monoclinic C12H14N4O2 (P21/c); HSE06+D3; me*: 2.58 m_e
LaSO (Cmce); PBEsol; theoretical energy band gap: 1.37 eV; vs experimental value: band gap 2.56 eV (powder, diffuse reflectance)
triclinic manganese lead fluoride (MnPbF6) (P-1), same cell size and shape as MnSnF6; PBEsol; arithmetic mean of the Voigt and Reuss shear moduli: 11.01 GPa; Hill-averaged Young's modulus: 22.79 GPa; maximum atom-resolved spin moment: 2.487 Bohr magnetons; Poisson's ratio (Voigt–Reuss–Hill average): 0.035; polycrystalline longitudinal sound velocity: 2.124 km s⁻¹; transverse acoustic velocity vT in polycrystalline form: 1.475 km s⁻¹
rhombohedral barium nickel fluoride (BaNiF6) (R-3m); PBEsol; directionally averaged hole effective mass (harmonic mean): 4.828 m_e